| formula | symmetry | system | functional | result | measured |
|---|---|---|---|---|---|
| YCu₄Zn₂ | I4/mmm | (001) biaxial strain, ε = +2.25% | DFT (r2SCAN) | a-axis length 6.536 Å; unit cell dimension c 4.884 Å; density ρ 7.544 g/cm³; average nearest-neighbor distance 2.521 Å; shortest bond length from Y to its first coordination sphere 2.873 Å; d_max from Y to its first coordination shell 3.003 Å | - |
| La2RuZn3 | R-3m | - | DFT (r2SCAN) | a-axis length 5.423 Å; unit cell dimension c 14.01 Å; density ρ 8.032 g/cm³; average nearest-neighbor distance 2.881 Å | - |
| orthorhombic lanthanum orthotantalate | - | - | hybrid DFT (HSE06) | a-axis length 3.940 Å; unit-cell edge length b 14.80 Å; unit cell dimension c 5.633 Å; density ρ 7.759 g/cm³; average nearest-neighbor distance 2.020 Å | a = 3.948, b = 14.688, c = 5.679 Å (diffraction, on the paper's own axes) |
| alpha-quartz silicon(IV) oxide | P3₂21 | - | DFT (r2SCAN) | a-axis length 4.921 Å; unit cell dimension c 5.416 Å; density ρ 2.635 g/cm³; average nearest-neighbor distance 1.612 Å; shortest bond length from O to its first coordination sphere 1.612 Å; d_max from O to its first coordination shell 1.616 Å | a = 4.913 Å (low quartz (α-quartz)), density 2.65 g/cm³ (β-quartz (low-temperature, trigonal), 298 K) |